DFT results

Q: What does HSE06+BSE give for GaSiO3 in P-31m (+0.75% shear strain between [0001] and [11-20])?
A: The refractive index at λ = 589 nm from the Bethe–Salpeter equation is 1.938.

Task: estimate the HSE06+BSE result for 4H-ZnS.
Answer: refractive index at λ = 589 nm from the Bethe–Salpeter equation 2.562
Experiment gives ZnS (F-43m) a refractive index of 2.37 (at 589 nm).

Task: estimate the HSE06+BSE result for rock-salt MgSe in Fm-3m (+1.2% uniaxial strain along [001]).
Answer: refractive index at λ = 589 nm from the Bethe–Salpeter equation 2.794
As measured, unstrained MgSe (rock salt, Fm-3m) has a refractive index of 2.44 (at 589 nm).

Task: estimate the HSE06+BSE result for Bi2ScAlO6 in R-3.
Answer: refractive index at λ = 589 nm from the Bethe–Salpeter equation 2.599